We ran DFT-LDA on rocksalt SrTe (Fm-3m) (+1.2% uniaxial strain parallel to [001]) and found that its volume per atom is 35.1 A^3/atom. We ran SevenNet-0 (machine-learned potential) on BaSnCO (P3m1) (at 4 GPa) and found that its volume per atom is 19.4 A^3/atom. We ran PET-OMat-S (machine-learned potential) on Co4GaGe3 (Pmc21) (at 3 GPa) and found that its volume per atom is 13.1 A^3/atom. When FeNi2 (I4/mmm) is calculated with EAM (force field), the volume per atom is 11.1 A^3/atom. When Ca₃Ag₃P₂As (P-6) (-3% uniaxial strain parallel to [1-100]) is calculated with PET-OMat-S (machine-learned potential), the volume per atom is 20.5 A^3/atom. We ran DFT (PBEsol) on Ag₄CuNiSn₂ (Pm) (-1.2% (010) biaxial strain) and found that its volume per atom is 16.3 A^3/atom. When ZrMoN2 (P-6m2) (-1.5% biaxial strain in the (0001) plane) is calculated with DFT (PBEsol), the volume per atom is 10.6 A^3/atom. In the lab, LaFeO3 (Pnma) shows a volume of 12.11 Å³/atom (diffraction). We ran DFT (PBEsol) on LaFeO3 (R-3c) and found that its volume per atom is 11.2 A^3/atom. We ran PBE+U on Eu₂Ni₉Cu₃P₇ (P-6) and found that its volume per atom is 13.2 A^3/atom. When Mg₂Cd₄S₃Se₃ (P3m1) (external pressure of 6 GPa) is calculated with PET-MAD-S 1.6 (machine-learned potential), the volume per atom is 23.9 A^3/atom. When VNbSi₄ (C2/m) is calculated with r2SCAN meta-GGA, the volume per atom is 13.6 A^3/atom. In the lab, unstrained BaZrO3 (Pm-3m) shows a volume of 14.73 Å³/atom (diffraction). We ran DFT (PBE) on cubic BaZrO₃ (Pm-3m) (+0.5% uniaxial strain parallel to [111]) and found that its volume per atom is 15.2 A^3/atom.